Calculated properties

alpha-GeTe (R3m), at 3 GPa; LDA; atomic volume 24.6 Å³ per atom [measured: GeTe (Fm-3m) at ambient pressure: volume = 26.81 Å³/atom (diffraction)]
klockmannite CuSe (P6₃/mmc, #194), biaxial ε∥ = +1.5%, (0001) plane; MACE-MPA-0 (machine-learned potential); strain-induced change in total energy 4.427 meV per atom; avg. in-plane stress (+ = tension) 2.239 GPa
rhombohedral InAlAsBi (R3m, #160); PBEsol; enthalpy of formation -0.08 eV/atom
tetragonal PbZrO₂Se (P4/mmm, #123), at 20 GPa; LDA; effective mass of electrons 0.15 mₑ
monoclinic CuSe₂O₅ (C2/c, #15), (010) plane strained biaxially by +1.5%, remaining dimensions unchanged; LDA+U (remark: not the ground state); largest single-site spin moment (m_max) 0.000 μ_B [measured: unstrained CuSe2O5 (monoclinic, C2/c): ordered moment = 0.52 μB (single crystal, for Cu, 6 K, single-crystal neutron diffraction)]
Hf3Ta3Al6C10 (P3m1), at 10 GPa; vdW-DF2; calculated band gap 0.00 eV
orthorhombic InPtZn (Imma, #74), uniaxial strain ∥ [001]: +2.4%; PBEsol; DOS within ~0.2 eV of EF 0.322 states/eV per atom; strain-induced change in total energy 2.304 meV per atom; uniaxial stress (tension positive) 1.851 GPa
tetragonal Ba₃TaTi₂O₉ (P4/mmm, #123); MACE-MPA-0 (machine-learned potential); lowest zone-center optical phonon frequency (negative if imaginary) -70.30 cm-1
orthorhombic PbPdO₂ (Imma, #74); r2SCAN; atomic volume 15.2 Å³ per atom [measured: volume = 15.05 Å³/atom (diffraction)]
tetragonal MnPdNi₆ (P4/mmm, #123); MACE-MPA-0 (machine-learned potential); enthalpy of formation -0.03 eV/atom
orthorhombic CaPbTi₂O₆ (Pmm2, #25), uniaxial strain ∥ [010]: -0.75%; PBEsol; d_max from O to its first coordination shell 1.993 Å; mean transverse normal strain 0.524 %
rock-salt AgCl, biaxial ε∥ = +1.6%, (111) plane; PBEsol; lowest zone-center optical phonon frequency (negative if imaginary) 104.9 cm-1
beta-GaS, uniaxial strain ∥ [11̄00]: +1.5%; PBE+D3(BJ); lowest zone-center optical phonon frequency (negative if imaginary) 20.94 cm-1; orientationally averaged electronic relative permittivity εr,∞ 6.503; polarization-averaged long-wavelength refractive index 2.550 [measured: unstrained GaS (P63/mmc): refractive index = 2.715 (at 633 nm); unstrained GaS (beta, hexagonal layered, P63/mmc): electronic permittivity = 6.54 (single crystal, in the basal plane, 300 K, refractive index dispersion from transmission and reflection)]
In2S3 (R-3c); PBEsol; directional harmonic mean hole mass ⟨1/mh*⟩⁻¹ 0.666 mₑ
tetragonal Li₂HgSiTe₄ (I4̄2m, #121); PBE+D3; directional harmonic mean hole mass ⟨1/mh*⟩⁻¹ 0.293 mₑ
orthorhombic Hf₂RhGa (Pmmm, #47), same cell size and shape as Ti₂RhGa; LDA; DOS within ~0.2 eV of EF 0.693 states/eV per atom; average Fermi velocity 4.454 10⁵ m/s